Simulation summary

| formula | space group | theory | volume [Å³/atom] | experiment |
|---|---|---|---|---|
| molybdenum tin sulfide MoSn$_{2}$S$_{6}$ | R-3 | rev-vdW-DF2 | 21.6 | - |
| delta-Ni$_{2}$Al$_{3}$ | P-3m1 | MEAM (force field) | 14.0 | - |
| monoclinic Ge3SSeTe | Cm, No. 8 | PBE | 24.8 | - |
| Mo | R-3m | PBE | 15.8 | Mo (Im-3m): volume 15.58 Å³/atom (diffraction) |
| Li2MnCoP2 | P-4m2 | PBE | 13.5 | - |
| ordered Ga$_{0.75}$In$_{0.25}$P | Cm | RPBE | 23.2 | - |
| InGaAsSb | R3m | LDA | 27.7 | - |
| GaAl$_{5}$AsP$_{5}$ | Pmm2 | LDA | 20.3 | - |
| strontium osmium hydride Sr$_{2}$OsH$_{6}$ | Fm-3m | PBE | 12.5 | - |
| brucite MgH2O2 | P-3m1 | rev-vdW-DF2 | 8.0 | volume 8.20 Å³/atom (diffraction) |
| Hf$_{3}$ZrSi$_{4}$S$_{4}$ | I4mm | PBE | 16.9 | - |
| rocksalt titanium(III) nitride | - | PET-MAD-S 1.6 (machine-learned potential) | 9.5 | volume 9.49 Å³/atom (diffraction) |
| barium strontium tin oxide BaSr$_{3}$Sn$_{4}$O$_{12}$ | Im-3m | PBEsol | 13.6 | - |
| europium zinc phosphide EuZn$_{2}$P$_{2}$ | P-3m1 | MACE-MPA-0 (machine-learned potential) | 19.8 | - |
| Al2SeS | P3m1 | LDA | 22.3 | - |
| ordered Ge$_{0.5}$Si$_{0.5}$O$_{2}$ | Pmn2$_{1}$ | MACE-MPA-0 (machine-learned potential) | 8.9 | - |